Simulation summary

## natrite (soda ash), ε_biax = +1.5% in the (001) plane, all other strains zero
PBE0@PBE results
computed smallest direct gap: 6.367 eV

## Ag2CuIn (P4/mmm, tetragonal), pressure: 16 GPa
PBEsol results
volume: 15 Å³/atom

## Ba2PSbO6 (Fm-3m, cubic)
PBE+D3 results
hole mass (harmonic mean over directions): 0.968 m_e

## KLi6BiO6 (R-3m)
PBE results
volume: 11 Å³/atom
experiment: volume = 10.65 Å³/atom (293 K, diffraction)

## dipotassium manganese tetrafluoride (K2MnF4) (I4/mmm, tetragonal)
HSEsol results
largest spin moment on one atom: 4.204 μB
experiment: ordered moment = 4.54 μB (K2NiF4 type, single crystal, for Mn, 4.2 K, neutron scattering)

## In5GaSb6 (Pm), +1.2% uniaxial strain along [010]
PET-OMAD-S (machine-learned potential) results
volume: 34 Å³/atom

## tetragonal calcium tungsten oxide, ε_biax = -2% in the (001) plane
MACE-MPA-0 (machine-learned potential) results
volume: 13 Å³/atom
experiment: unstrained CaWO4 (I41/a): volume = 13.03 Å³/atom (diffraction)

## Sc2YN3 (P-3m1, trigonal), ε_biax = +0.5% in the (0001) plane
PBEsol results
density of states within about 0.2 eV of the Fermi level: 0.028 states/eV per atom
energy relative to the unstrained cell: 0.748 meV/atom
mean in-plane stress, positive in tension: 2.150 GPa

## Sr2ZrSnO6 (I4/m, tetragonal), ε_biax = +2.25% in the (001) plane
r2SCAN results
computed smallest direct gap: 4.586 eV

## PtAg2NiSi4 (Pm, monoclinic)
MACE-MPA-0 (machine-learned potential) results
bulk modulus: 76 GPa

## Na5LiSe6 (P-62m)
PET-MAD-S 1.6 (machine-learned potential) results
lowest optical phonon at the zone centre (negative if imaginary): -43.22 cm⁻¹

## MgSnZn2O4 (Cm), +1.5% uniaxial strain along [001]
rev-vdW-DF2 results
lattice constant a: 4.920 Å
lattice constant b: 4.252 Å
lattice constant c: 9.915 Å
density: 5.563 g/cm³
mean distance to the nearest neighbour: 2.035 Å
shortest distance from Sn to its first shell of neighbours: 2.140 Å

## scandium orthotantalate (ScTaO4) (Pnc2, orthorhombic)
r2SCAN results
remark: without LO-TO splitting
top optical phonon: 856 cm-1

## Sc3InN4 (P4/mmm, tetragonal)
PET-OMat-S (machine-learned potential) results
energy of formation: -1.4 eV/atom

## Ag2CuSn (P2_1/m, monoclinic), ε_biax = +1.5% in the (100) plane
LDA results
longest distance from Ag to its first shell of neighbours: 3.241 Å
strain normal to the (100) plane: -1.846 %

## Sr2TiMnO6 (P4/mmm, tetragonal)
PBE results
remark: not the ground state; doubtful
density of states within about 0.2 eV of the Fermi level: 0.074 states/eV per atom
spin polarisation near the Fermi level: 95.30 %

## Mo2Pt3Pd (Pmm2, orthorhombic), ε_biax = -1% in the (001) plane
PET-MAD-S 1.6 (machine-learned potential) results
volume: 15 Å³/atom

## Sc7InN8 (C2/m), +0.5% biaxial strain in the (010) plane
PBE results
computed band gap: 0.5 eV

## MgCdZnTe3 (P3m1, trigonal), ε_biax = +1% in the (0001) plane
PBE results
strain normal to the (0001) plane: -0.691 %

## HfSeTe, sheet, +1.2% biaxial strain in its plane
PBEsol results
density of states within about 0.2 eV of the Fermi level: 0.198 states/eV per atom
energy relative to the unstrained cell: 1.705 meV/atom
mean in-plane stress, positive in tension: 0.714 N/m

## ScBi2AlO6 (R3), +2% biaxial strain in the (0001) plane
PBE results
remark: doubtful
lattice constant c: 13.98 Å
strain normal to the (0001) plane: -0.722 %

## FeCo4 (C2/m), +1% uniaxial strain along [100]
MEAM (force field) results
energy relative to the unstrained cell: 0.999 meV/atom
uniaxial stress, positive in tension: 2.800 GPa

## Hf3S4Se2 (Cm, monoclinic), ε_biax = +0.5% in the (010) plane
PBE+D3(BJ) results
remark: doubtful
mean electron mass: 0.52 m_e

## FeCr2Te4 (Fd-3m, cubic)
HSE06 results
largest spin moment on one atom: 3.367 μB